| Compound | Symmetry | System | Functional | Volume [Å³ per atom] | lab value |
|---|---|---|---|---|---|
| Br1 I3 Sn1 | P21, No. 4 | 1 GPa | DFT (LDA) | 37 | - |
| Ca2AsPS6 | R3 | - | r2SCAN+D3(BJ) | 24 | - |
| FeCo2Ga | Fm-3m | - | hybrid DFT (HSE06) | 12 | volume = 11.80 Å³/atom (diffraction) |
| Sr2ZnNBi | P21/m | - | DFT (r2SCAN) | 26 | - |